Calculated properties

CsCl-type CsBr (space group Pm-3m) by DFT-LDA -> E_form -2.1 eV atom⁻¹ [measured: formation enthalpy -395 kJ/mol, or -2.05 eV/atom (298 K)]
trigonal Ga₃N₂P (space group P3m1) by PBE+SOC (remark: doubtful: it includes the strain energy of another functional's geometry) -> E_form -0.3 eV atom⁻¹
cubic MgLa₃ (space group Pm3̄m) by DFT (PBEsol) -> E_form 0.0 eV atom⁻¹
rhombohedral BiFeO₃ by DFT (PBE) (remark: doubtful: it includes the strain energy of another functional's geometry) -> E_form -1.3 eV atom⁻¹
Zr3CN (space group R3m) by PET-OMAD-S (machine-learned potential) -> E_form -1.2 eV atom⁻¹
hexagonal Cs₂Zn₃N₂Te (space group P6/mmm) by MACE-MPA-0 (machine-learned potential) -> E_form -0.2 eV atom⁻¹
TaNbP2 (space group P3m1) by DFT (PBE) -> E_form -0.2 eV atom⁻¹
hexagonal Sc₂Ta₂Al₃ (space group P6/mmm) by r2SCAN meta-GGA (remark: doubtful: it includes the strain energy of another functional's geometry) -> E_form -0.4 eV atom⁻¹
orthorhombic Ge₂Si₅ (space group Imma) by DFT (PBE) -> E_form 0.0 eV atom⁻¹
tetragonal Ca₂HgH₆ (space group I4/mmm) by r2SCAN meta-GGA -> E_form -0.2 eV atom⁻¹
tetragonal Hf₂CS₂ (space group I4/mmm) by r²SCAN+D3(BJ) -> E_form -1.1 eV atom⁻¹
rhombohedral AuSbSe₂ (space group R3m) by r2SCAN meta-GGA (remark: doubtful: it includes the strain energy of another functional's geometry) -> E_form 0.0 eV atom⁻¹
orthorhombic Ge₂SnSe₂Te (space group Imm2) by r²SCAN+rVV10 (remark: doubtful: it includes the strain energy of another functional's geometry) -> E_form -0.2 eV atom⁻¹
tetragonal Sr₂AuCrO₄ (space group P4/mmm) by r2SCAN meta-GGA (remark: not the ground state; doubtful: it includes the strain energy of another functional's geometry) -> E_form -2.0 eV atom⁻¹
hexagonal Mg₆LuSc (space group P6̄m2) by PET-OMAD-S (machine-learned potential) -> E_form 0.0 eV atom⁻¹
tetragonal PbSn₄S₅ (space group I4/mmm) by DFT-LDA -> E_form -0.5 eV atom⁻¹
rhombohedral Ca₂ZrTiO₆ (space group R3m) by DFT (PBEsol) -> E_form -3.2 eV atom⁻¹
klockmannite CuSe (space group P6₃/mmc) by revPBE (remark: doubtful: it includes the strain energy of another functional's geometry) -> E_form -0.1 eV atom⁻¹ [measured: formation enthalpy -39.6 kJ/mol (at 298 K, by calorimetry)]
Sb3Ga4As7 (space group R3m) by DFT (PBE) (remark: doubtful: the cells may differ in a second way, such as a distortion that only some of them made, so their differences needn't come from the stated change) -> E_form -0.1 eV atom⁻¹
hexagonal Li₂ZrMoO₄ (space group P6̄m2) by DFT (PBEsol) -> E_form -2.2 eV atom⁻¹
Zn3AlGaO6 (space group R3m) by SevenNet-l3i5+D3(BJ) (machine-learned potential) -> E_form -1.9 eV atom⁻¹
cubic W₃Ni (space group Pm3̄m) by DFT (PBEsol) -> E_form 0.2 eV atom⁻¹
3C-SiC by DFT (PBE) (remark: doubtful: it includes the strain energy of another functional's geometry) -> E_form -0.3 eV atom⁻¹ [measured: formation enthalpy -62.7 kJ/mol (3C, 298 K)]
trigonal AlBNAs (space group P3m1) by DFT-LDA -> E_form -0.5 eV atom⁻¹